Computed values

We ran PBEsol on Li3Cu4NbO8 (C2/m) (-1.2% uniaxial strain along [001]) and found that its lattice constant a is 10.86 Å, its lattice constant b is 5.666 Å, its lattice constant c is 5.760 Å, its density is 5.408 g/cm³, its mean distance to the nearest neighbour is 1.983 Å and its shortest distance from O to its first shell of neighbours is 1.945 Å. We ran PBEsol on NaTl-type LiAl ((001) in-plane biaxial strain of -1.5%) and found that its lowest optical phonon at the zone centre (negative if imaginary) is 271.1 cm⁻¹. When cubic LiPt intermetallic (Pm$\bar{3}$m, No. 221) is calculated with WC, the density of states within about 0.2 eV of the Fermi level is 0.360 states/eV per atom. When SnSi3 (P-4m2) is calculated with PBE, the volume is 24.3 Å³ per atom. We ran CHGNet 0.3.0 (machine-learned potential) on monoclinic Ni$_4$SiGe$_3$ (Pm, No. 6) ((010) in-plane biaxial strain of +0.8%) and found that its volume is 13.4 Å³ per atom. We ran LDA on a sheet of W$_2$S$_3$Se (remark: doubtful) and found that its ionization potential is 5.48 eV. We ran HSE06@PBE on stishovite (SiO$_2$) (+1.2% uniaxial strain parallel to [110]) and found that its computed smallest direct gap is 7.046 eV. Experimentally, unstrained SiO2 (P42/mnm) has an optical gap of 8.75 eV (single crystal, 290 K, optical absorption threshold). We ran PBE on trigonal InAl$_5$N$_3$P$_3$ (P3m1, No. 156) and found that its energy of formation is -0.49 eV per atom. We ran PBE on cubic cesium lithium tungsten oxide (CsLiWO$_4$) (F$\bar{4}$3m, No. 216) and found that its lowest optical phonon at the zone centre (negative if imaginary) is -66.14 cm⁻¹. We ran PBEsol on hexagonal Ir$_4$SiGe (P$\bar{6}$m2, No. 187) and found that its density of states within about 0.2 eV of the Fermi level is 0.484 states/eV per atom. We ran AM05 on wurtzite HgTe (P6$_3$mc, No. 186) (under an applied pressure of 0.5 GPa) and found that its enthalpy relative to the P3221 structure is -42.85 meV/atom. When Sc2InN3 (I4/mmm) is calculated with LDA, the energy of formation is -1.57 eV per atom. We ran PET-OMat-S (machine-learned potential) on hexagonal lutetium cobalt phosphide (LuCo$_3$P$_2$) (P6/mmm, No. 191) and found that its bulk modulus is 175 GPa. When wurtzite CdSe (P6$_3$mc, No. 186) ((11$\bar{2}$0) in-plane biaxial strain of -1.6%) is calculated with PBE, the energy relative to the unstrained cell is 2.991 meV/atom and the mean in-plane stress, positive in tension is -0.990 GPa. We ran PBE on orthorhombic WSnO$_4$ ((010) in-plane biaxial strain of +2.4%) (remark: doubtful) and found that its hole mass (harmonic mean over directions) is 2.694 m_e. We ran PBE on trigonal TaW intermetallic (P3m1, No. 156) and found that its density of states within about 0.2 eV of the Fermi level is 0.889 states/eV per atom.